First-principles data

According to PBEsol, NaInGeO4 in I-4 has a bulk modulus of 42 GPa.

At the PET-OMAD-S (machine-learned potential) level, trigonal dititanium carbide in R-3m shows a bulk modulus of 127 GPa.

At the PBEsol level, La2Pt3Si in Pmm2 shows a bulk modulus of 114 GPa.

At the PBEsol level, Ba2Au in P-3m1 shows a bulk modulus of 13 GPa.

According to r2SCAN, Mo2RhNi in Pmmm has a bulk modulus of 271 GPa.

According to PBEsol, Mg3ZnSeTe3 in Cm has a bulk modulus of 41 GPa.

In the lab, AgInTe2 (I-42d) shows a bulk modulus of 34.01 GPa (powder). At the PBEsol level, AgInTe2 in I-42m shows a bulk modulus of 17 GPa.

According to PBEsol, TiVZn4 in P4/mmm has a bulk modulus of 127 GPa.

At the SevenNet-0 (machine-learned potential) level, Cs2VMnF6 in Fm-3m shows a bulk modulus of 56 GPa.

At the PET-OMAD-S (machine-learned potential) level, Ga3AlPBi3 in Pmm2 shows a bulk modulus of 47 GPa.

According to SevenNet-l3i5 (machine-learned potential), TiMnPt2 in I4/mmm has a bulk modulus of 173 GPa.

At the PET-MAD-S 1.6+D3(BJ) (machine-learned potential) level, Sr4SeSBr4 in C2/m shows a bulk modulus of 23 GPa.

At the PBEsol level, Fe2Ni2Ga in R-3m shows a bulk modulus of 192 GPa.

At the PET-OMAD-S (machine-learned potential) level, GaAlN2 in R3m shows a bulk modulus of 188 GPa.

At the PBEsol level, Hf2Si2TeSe in P4mm shows a bulk modulus of 82 GPa.

According to PBEsol, CsAgS in P-6m2 has a bulk modulus of 37 GPa.

According to MACE-MPA-0 (machine-learned potential), WMo2Pt in P42/mmc has a bulk modulus of 333 GPa.

According to PET-MAD-S 1.6+D3(BJ) (machine-learned potential), LaSc2F3At6 in Cm has a bulk modulus of 30 GPa.

At the vdW-DF2 level, La2RuAgC in P4/mmm shows a bulk modulus of 80 GPa.

According to HSE06, CaNi3B in P4mm has a bulk modulus of 131 GPa.

According to PBEsol, CuPtAg4 in C2/m has a bulk modulus of 147 GPa.

According to PET-MAD-S 1.6 (machine-learned potential), RbAlSi in P-6m2 has a bulk modulus of 36 GPa.

According to PBEsol, AgGaSn2 in P4/mmm has a bulk modulus of 63 GPa.

At the PET-OMat-S (machine-learned potential) level, Ga5AlN2As4 in P3m1 shows a bulk modulus of 73 GPa.

According to PBEsol, GePb4C4Sn in I-4 has a bulk modulus of 84 GPa.

At the PBEsol level, BaMgAsH in P3m1 shows a bulk modulus of 41 GPa.

At the Stillinger-Weber (force field) level, CdHg4Zn3Te8 in R3m shows a bulk modulus of 47 GPa.

At the rev-vdW-DF2 level, InGaS2 in Cm shows a bulk modulus of 33 GPa.

According to PET-OMat-S (machine-learned potential), NbTa2Mo6 in P-31m has a bulk modulus of 229 GPa.

At the PET-MAD-S 1.6 (machine-learned potential) level, MgScCuP2 in P3m1 shows a bulk modulus of 68 GPa.

According to PBEsol, Zn3CdSSeTe2 in Cm has a bulk modulus of 56 GPa.

At the HSE06 level, V3Ag2 in I4/mmm shows a bulk modulus of 128 GPa.